Simulation summary

monoclinic rubidium tellurite (No. 12), -1% biaxial strain in the (010) plane
functional: GGA-PBEsol
unit-cell edge length a: 11.51 angstrom
b-axis length: 6.486 angstrom
c-axis lattice parameter: 7.380 angstrom
crystal density: 4.203 g/cm^3
⟨dNN⟩: 2.208 angstrom
minimum first-shell coordination distance d_min of O: 1.867 angstrom

triclinic intermetallic KHg (No. 2), -1.5% biaxial strain in the (001) plane
functional: GGA-PBEsol
unit-cell edge length a: 6.457 angstrom
b-axis length: 6.589 angstrom
c-axis lattice parameter: 7.051 angstrom
crystal density: 5.648 g/cm^3
⟨dNN⟩: 3.221 angstrom
minimum first-shell coordination distance d_min of K: 3.456 angstrom
experimental value: KHg (P-1): a = 6.59, b = 6.76, c = 7.06 Å (X-ray diffraction, on the paper's own axes); unstrained KHg (KHg type, triclinic, P-1): density 5.41 g/cm³ (X-ray density, calculated from measured cell)

cubic silver(I) selenide (No. 224)
functional: LDA
unit-cell edge length a: 5.519 angstrom
crystal density: 5.822 g/cm^3
⟨dNN⟩: 2.390 angstrom
minimum first-shell coordination distance d_min of Ag: 2.390 angstrom
distance from silver to the furthest atom in its first coordination sphere: 2.390 angstrom
experimental value: Ag2Se (orthorhombic, P212121): density 8.2 g/cm³

orthorhombic NaYZr₂O₆ (sodium yttrium zirconium oxide) (No. 38), at 6 GPa
functional: GGA-PBE
unit-cell edge length a: 8.203 angstrom
b-axis length: 5.673 angstrom
c-axis lattice parameter: 5.861 angstrom
crystal density: 4.753 g/cm^3
⟨dNN⟩: 2.078 angstrom
minimum first-shell coordination distance d_min of Na: 2.410 angstrom

ZnSiO3 (Imm2), -1% biaxial strain in the (010) plane
functional: GGA-PBEsol
unit-cell edge length a: 2.724 angstrom
b-axis length: 10.93 angstrom
c-axis lattice parameter: 5.809 angstrom
crystal density: 5.432 g/cm^3
⟨dNN⟩: 1.822 angstrom
minimum first-shell coordination distance d_min of O: 1.759 angstrom
experimental value: unstrained ZnSiO3 (ilmenite, R-3): density 5.253 g/cm³ (X-ray density, powder X-ray diffraction)

AlBP2 (C2/m), -1% uniaxial strain along [010]
functional: rev-vdW-DF2
unit-cell edge length a: 24.11 angstrom
b-axis length: 3.345 angstrom
c-axis lattice parameter: 6.037 angstrom
crystal density: 2.757 g/cm^3
⟨dNN⟩: 2.032 angstrom
minimum first-shell coordination distance d_min of B: 1.771 angstrom

α-quartz SiO2 (P3221), at 4 GPa
functional: GGA-PBEsol
unit-cell edge length a: 4.766 angstrom
c-axis lattice parameter: 5.303 angstrom
crystal density: 2.869 g/cm^3
⟨dNN⟩: 1.612 angstrom
minimum first-shell coordination distance d_min of Si: 1.612 angstrom
distance from silicon to the furthest atom in its first coordination sphere: 1.619 angstrom
experimental value: SiO2 (quartz, P3121) at ambient pressure: a = 4.9, c = 5.39 Å; SiO2 (α-quartz (low quartz), P3121) at ambient pressure: density 2.65 g/cm³

monoclinic intermetallic InAl₅ (No. 12), +4.5% uniaxial strain along [001]
functional: GGA-PBE
unit-cell edge length a: 5.148 angstrom
b-axis length: 8.804 angstrom
c-axis lattice parameter: 5.227 angstrom
crystal density: 3.752 g/cm^3
⟨dNN⟩: 2.889 angstrom
minimum first-shell coordination distance d_min of Al: 2.859 angstrom

monoclinic W₂Mo₂S₇Se (No. 8), -2.4% biaxial strain in the (100) plane
functional: PBE+D3(BJ)
unit-cell edge length a: 25.22 angstrom
b-axis length: 3.090 angstrom
c-axis lattice parameter: 5.351 angstrom
crystal density: 7.030 g/cm^3
⟨dNN⟩: 2.398 angstrom
minimum first-shell coordination distance d_min of S: 2.380 angstrom

boron nitride, atomically thin sheet
functional: GGA-PBE
unit-cell edge length a: 2.509 angstrom
⟨dNN⟩: 1.449 angstrom
out-of-plane distance between the outermost atoms: 0.000 angstrom

CoCu (R-3m)
functional: GGA-PBE
unit-cell edge length a: 2.496 angstrom
c-axis lattice parameter: 12.72 angstrom
crystal density: 8.889 g/cm^3
⟨dNN⟩: 2.496 angstrom

hexagonal intermetallic MoMnPb₄ (No. 180)
functional: GGA-PBE
unit-cell edge length a: 5.807 angstrom
c-axis lattice parameter: 14.48 angstrom

orthorhombic Ca₂TiSnO₆ (calcium titanium tin oxide) (No. 25), at 8 GPa
functional: GGA-PBEsol
unit-cell edge length a: 3.871 angstrom
b-axis length: 7.707 angstrom
c-axis lattice parameter: 3.975 angstrom
crystal density: 4.798 g/cm^3
⟨dNN⟩: 2.001 angstrom
minimum first-shell coordination distance d_min of O: 1.805 angstrom

trigonal NiCo₂SiGe (No. 156)
functional: GGA-PBEsol
unit-cell edge length a: 3.778 angstrom
c-axis lattice parameter: 4.834 angstrom
crystal density: 7.705 g/cm^3
⟨dNN⟩: 2.320 angstrom
minimum first-shell coordination distance d_min of Co: 2.188 angstrom
distance from cobalt to the furthest atom in its first coordination sphere: 2.503 angstrom

monoclinic ordered Zr₀.₅Ti₀.₅Si₂ (No. 12), -1% biaxial strain in the (010) plane
functional: r²SCAN
unit-cell edge length a: 14.12 angstrom
b-axis length: 3.640 angstrom
c-axis lattice parameter: 7.158 angstrom
crystal density: 4.541 g/cm^3
⟨dNN⟩: 2.507 angstrom
minimum first-shell coordination distance d_min of Si: 2.328 angstrom

orthorhombic BAl₃As₄ (No. 38)
functional: GGA-PBEsol
unit-cell edge length a: 3.846 angstrom
b-axis length: 7.748 angstrom
c-axis lattice parameter: 11.01 angstrom
crystal density: 3.962 g/cm^3
⟨dNN⟩: 2.276 angstrom
minimum first-shell coordination distance d_min of B: 2.143 angstrom

tetragonal intermetallic Sr₂MnReBi₄ (No. 119)
functional: GGA-PBE
remark: doubtful
unit-cell edge length a: 4.510 angstrom
c-axis lattice parameter: 22.73 angstrom
crystal density: 8.995 g/cm^3
⟨dNN⟩: 3.056 angstrom

tetragonal intermetallic Mn₂Fe₂PtNi₅ (No. 99), -0.5% uniaxial strain along [001]
functional: GGA-PBE
unit-cell edge length a: 2.661 angstrom
c-axis lattice parameter: 17.22 angstrom
crystal density: 9.670 g/cm^3
⟨dNN⟩: 2.530 angstrom
minimum first-shell coordination distance d_min of Pt: 2.661 angstrom
distance from platinum to the furthest atom in its first coordination sphere: 2.665 angstrom

rhombohedral AuSbAsCl (No. 160)
functional: GGA-PBEsol
unit-cell edge length a: 3.805 angstrom
c-axis lattice parameter: 22.58 angstrom
crystal density: 7.553 g/cm^3
⟨dNN⟩: 2.728 angstrom

rhombohedral Li₂V₃SeO₈ (No. 166)
functional: PBE+U
unit-cell edge length a: 5.994 angstrom
c-axis lattice parameter: 14.92 angstrom

hexagonal AlBNP (No. 187)
functional: PBE+D3(BJ)
unit-cell edge length a: 3.163 angstrom
c-axis lattice parameter: 6.493 angstrom
crystal density: 2.443 g/cm^3
⟨dNN⟩: 1.826 angstrom

α-Al2O3 (R-3c), at 15 GPa
functional: GGA-PBEsol
unit-cell edge length a: 4.691 angstrom
c-axis lattice parameter: 12.76 angstrom
crystal density: 4.177 g/cm^3
⟨dNN⟩: 1.828 angstrom
minimum first-shell coordination distance d_min of O: 1.828 angstrom
distance from oxygen to the furthest atom in its first coordination sphere: 1.939 angstrom
experimental value: Al2O3 (R-3c) at ambient pressure: density 3.96 g/cm³ (ceramic, sintered); Al2O3 (sapphire, R-3c) at ambient pressure: a = 4.759 Å (single crystal)

tetragonal AlNO₄ (No. 82)
functional: GGA-PBEsol
unit-cell edge length a: 4.531 angstrom
c-axis lattice parameter: 6.376 angstrom
crystal density: 2.663 g/cm^3
⟨dNN⟩: 1.441 angstrom

GeSb2S4 (I-4m2), at 1 GPa
functional: GGA-PBEsol
unit-cell edge length a: 5.391 angstrom
c-axis lattice parameter: 10.64 angstrom
crystal density: 4.769 g/cm^3
⟨dNN⟩: 2.666 angstrom
mean distance between the S site and its first-shell neighbors: 2.688 angstrom

hexagonal titanium monocarbide (No. 194), at 10 GPa
functional: r²SCAN
unit-cell edge length a: 3.106 angstrom
c-axis lattice parameter: 4.674 angstrom
crystal density: 5.094 g/cm^3
⟨dNN⟩: 2.140 angstrom
average distance from the Ti site to its 6 nearest neighbors: 2.140 angstrom
experimental value: TiC (Fm-3m) at ambient pressure: density 4.99 g/cm³

monoclinic ordered Ta₀.₅Nb₀.₅C (No. 12)
functional: GGA-PBE
unit-cell edge length a: 10.51 angstrom
b-axis length: 3.167 angstrom
c-axis lattice parameter: 8.947 angstrom
crystal density: 11.01 g/cm^3
⟨dNN⟩: 2.224 angstrom
lattice parameter β (conventional cell): 115.2 degrees

eta carbide (Fe₂C)
functional: GGA-PBEsol
unit-cell edge length a: 4.255 angstrom
b-axis length: 4.642 angstrom
c-axis lattice parameter: 2.804 angstrom
crystal density: 7.418 g/cm^3
⟨dNN⟩: 1.905 angstrom
minimum first-shell coordination distance d_min of C: 1.905 angstrom
experimental value: Fe2C (Pnnm): a = 4.318 Å (nanostructure, quoted experiment, on the paper's own axes); Fe2C (phase not stated): density 7.16 g/cm³ (X-ray density)

ferrous sulfide, atomically thin sheet
functional: GGA-PBEsol
unit-cell edge length a: 3.554 angstrom
⟨dNN⟩: 2.156 angstrom
out-of-plane distance between the outermost atoms: 2.442 angstrom

Ni2Ge (P63/mmc), at 10 GPa
functional: GGA-PBE
unit-cell edge length a: 3.969 angstrom
c-axis lattice parameter: 4.991 angstrom
crystal density: 9.267 g/cm^3
⟨dNN⟩: 2.360 angstrom
minimum first-shell coordination distance d_min of Ge: 2.292 angstrom
distance from germanium to the furthest atom in its first coordination sphere: 2.609 angstrom
experimental value: Ni2Ge (B8_1, P63/mmc) at ambient pressure: a = 3.934, c = 5.056 Å

BaAg2ZrTe4 (Cmm2), at 4 GPa
functional: GGA-PBE
unit-cell edge length a: 8.642 angstrom
b-axis length: 10.18 angstrom
c-axis lattice parameter: 5.594 angstrom
crystal density: 6.443 g/cm^3
⟨dNN⟩: 2.821 angstrom
minimum first-shell coordination distance d_min of Te: 2.708 angstrom

rhombohedral FeAlO₃ (iron aluminum oxide) (No. 155), at 2 GPa
functional: GGA-PBEsol
unit-cell edge length a: 4.871 angstrom
c-axis lattice parameter: 13.27 angstrom
crystal density: 4.782 g/cm^3
⟨dNN⟩: 1.878 angstrom
minimum first-shell coordination distance d_min of O: 1.849 angstrom
distance from oxygen to the furthest atom in its first coordination sphere: 1.995 angstrom

trigonal intermetallic Ag₅CuSn₆ (No. 164), -1% biaxial strain in the (0001) plane
functional: LDA
unit-cell edge length a: 4.201 angstrom
c-axis lattice parameter: 16.22 angstrom
crystal density: 8.811 g/cm^3
⟨dNN⟩: 2.712 angstrom
minimum first-shell coordination distance d_min of Sn: 2.680 angstrom
distance from tin to the furthest atom in its first coordination sphere: 2.821 angstrom